Na3S3Sb (space group P213) by perturbation theory (r²SCAN) -> high-frequency dielectric constant ε_∞ used in the AMSET calculation 4.6
DyPdGa (space group Pnma) by r²SCAN (remark: 4f moments left out) -> net spin moment 0.00 Bohr magnetons per atom
K3RhH6F12 (space group R-3) by r²SCAN+rVV10 -> formation energy -2.15 eV/atom
AgCuSe (space group P4/nmm) by r²SCAN+rVV10 -> net spin moment 0.00 Bohr magnetons per atom
F7HSiSr (space group P1) by r²SCAN -> V/N 13.3 Å³ per atom
BrH phase III (space group Cmc21) by HSE06 -> calculated band gap 5.99 eV
FeMgO3 (space group R3) by r²SCAN+U -> crystallographic density D_x 4.34 g/cm3, signed distance to the hull of all other phases (positive above) 107 meV/atom
F6Hg3Mg (space group R32) by an optimally tuned hybrid with spin-orbit coupling -> calculated band gap 5.56 eV
BaPb3S4 (space group I4/mmm) by r²SCAN+rVV10 -> V/N 27.8 Å³ per atom
NaAlSiO4 (space group P213) by r²SCAN+rVV10 -> V/N 14.0 Å³ per atom; vs experiment: volume 14.30 Å³/atom (diffraction)
Al2Bi2O7Rb2 (space group P-3m1) by r²SCAN -> crystallographic density D_x 5.17 g/cm3, signed distance to the hull of all other phases (positive above) -4 meV/atom, cohesive energy of the solid 4.76 eV/atom
Ba3BeO3Te (space group P63/mmc) by r²SCAN with independent particles and HSE06's gap, where absorption reaches 1 per μm -> E(α = 1 μm⁻¹) 4.12 eV
AuF2LaO (space group Pnma) by r²SCAN -> formation energy -2.83 eV/atom
RuSi2 (space group Cmce) by r²SCAN -> formation energy -0.57 eV/atom; vs experiment: RuSi2 (phase not stated): formation enthalpy -16 kcal/mol (298 K)
HfLiRbSe3 (space group Cmcm) by r²SCAN -> static dielectric constant κ 35.6
brannerite-type O6V2Zn by HSE06 -> calculated band gap 3.67 eV; vs experiment: band gap 2.09 eV (powder, diffuse reflectance)
Ge2HSi (space group P-1) by r²SCAN+rVV10 -> DOS effective mass of electrons m_de 0.68 m_0, m*_e along the lightest axis 0.18 m_0, largest principal value of the conduction-band effective mass tensor 4.63 m_0, CB to CB+1 separation ΔE at the CBM k-point 0.06 eV, hole DOS mass 0.86 m_0, smallest principal effective mass of holes 0.31 m_0
Ag2HgS4Ti (space group I-4) by HSE06 -> calculated band gap 1.66 eV
RuBe3 (space group I4/mmm) by r²SCAN -> formation energy -0.34 eV/atom
Cs2MgBr4 (space group Pnma) by HSE06 -> calculated smallest direct band-gap energy E_g,dir 5.44 eV
In3Na (space group Pm-3m) by r²SCAN -> phonon-limited resistivity at 300 K along the most conductive direction (r2SCAN) 11.78 uOhm cm, ratio of the largest to the smallest principal resistivity calculated with r2SCAN 1, electrical resistivity due to phonon scattering at 77 K, calculated with Ziman's formula and the r2SCAN functional 2.68 uOhm cm, temperature coefficient of resistivity (TCR) due to electron-phonon scattering at 300 K, calculated with r2SCAN 0.34 % per K, τ_Drude (300 K, r2SCAN) 5.6 fs, ħω_p (r²SCAN) 8.62 eV
Ga3Li2 (space group P4/mbm), wavelength: 300, thickness: 10 by PBEsol -> smallest principal value of ħω_p 6.33 eV, middle principal plasma frequency normalised by the highest 0.81, reflectance (300 nm) 65 %, −ε′/ε″ (300 nm) 1.84, L* 91, a* (+ red, − green) -1
BrLi10N3 (space group P-6m2) by HSE06 -> calculated band gap 2.51 eV
HfOTi2 (space group Cmmm) by PBEsol, quasi-harmonic to first order -> mean linear thermal expansivity at 300 K calculated with the PBEsol functional 7.9 10⁻⁶/K, PBEsol mean coefficient of linear thermal expansion (CLTE) between 300 and 1000 K 8.9 10⁻⁶/K, average Grüneisen parameter at 300 K (PBEsol) 1.46